DFT results

Q: What does HSE06 give for Sn2Si2CGe3 in Amm2 (-1.5% uniaxial strain along [001]) (remark: doubtful: the k-mesh, or the interpolation on it, may be too coarse)?
A: The DOS near EF (about ±0.2 eV) is 0.071 states/eV per atom.

Task: estimate the PBEsol result for Cd4HgSeTe4 in I-4 (-2.4% uniaxial strain along [110]).
Answer: strain energy Es 1.904 meV/atom and axial stress under uniaxial loading (tensile positive) -0.753 GPa

Task: estimate the LDA result for CaTe4Tl2 in Cccm, #66.
Answer: DOS near EF (about ±0.4 eV) 0.265 states/eV per atom

Q: What does SOGGA give for SeTe2Zn3 in P63mc, #186 (remark: doubtful)?
A: The ε∞ (isotropic average) is 8.742 and the polarization-averaged long-wavelength refractive index is 2.957.

Task: estimate the PBEsol result for Ba2O6PdZr in Fm-3m, #225.
Answer: Hill shear modulus 96.11 GPa, Hill Young's modulus EH 242.0 GPa, elastic modulus C11 330.1 GPa, elastic modulus C12 85.93 GPa and elastic modulus C44 81.84 GPa

Task: estimate the mBJ result for LaLiPbSeTe2 in Cmcm, #63.
Answer: computed electronic band gap 1.87 eV

Q: What does r2SCAN give for wurtzite SeZn (-0.5% [11-20] uniaxial strain)?
A: The lowest optical-branch frequency at the BZ center (negative for an imaginary mode) is 54.41 cm^-1, the ε∞ (isotropic average) is 6.298 and the polarization-averaged long-wavelength refractive index is 2.510.
In the lab, unstrained SeZn (cubic, F-43m) shows a refractive index of 2.6 (single crystal, at 633 nm). In the lab, unstrained SeZn (phase not stated) shows an electronic permittivity of 5.9 (optical dielectric constant).

Task: estimate the LDA result for La2O6TiZn in R-3, #148.
Answer: volume per atom 11.8 Å^3/atom
As measured, La2O6TiZn (P21/c) has a volume of 12.33 Å³/atom (diffraction).

Q: What does PBEsol give for HgMg4O6Zn in C2/m, #12?
A: The enthalpy of formation is -2.04 eV atom⁻¹.

Q: What does SOGGA give for O3TiZn in Cmc21, #36?
A: The directionally averaged hole effective mass (harmonic mean) is 1.954 mₑ and the energy difference ΔE with respect to the R-3 phase is 62.41 meV/atom.

Q: What does r2SCAN give for Cd3PbSe4Sn2Te2 in C2, #5?
A: The volume per atom is 27.3 Å^3/atom.

Q: What does PBEsol give for Li2SSe2Si in Cmc21, #36?
A: The total (electronic + ionic) dielectric constant is 7.9.

Q: What does PBEsol give for AgAuBeGeS4 in I-4, #82?
A: The enthalpy of formation is -0.34 eV atom⁻¹.

Task: estimate the PET-MAD-S 1.6+D3(BJ) (machine-learned potential) result for rock-salt BaTe in Fm-3m, #225 ((001) biaxial strain, ε = +1.5%).
Answer: volume per atom 44.0 Å^3/atom
In experiments on unstrained BaTe (Fm-3m), the volume is 42.62 Å³/atom (diffraction).

Q: What does HSE06 give for MgCu2Zn3 in Cmmm?
A: The DOS near EF (about ±0.4 eV) is 0.243 states/eV per atom and the highest Γ-point phonon frequency of the simulation cell is 293.0 cm^-1.

Task: estimate the PBEsol result for AlI4Li in I-4, #82.
Answer: total (electronic + ionic) dielectric constant 5.0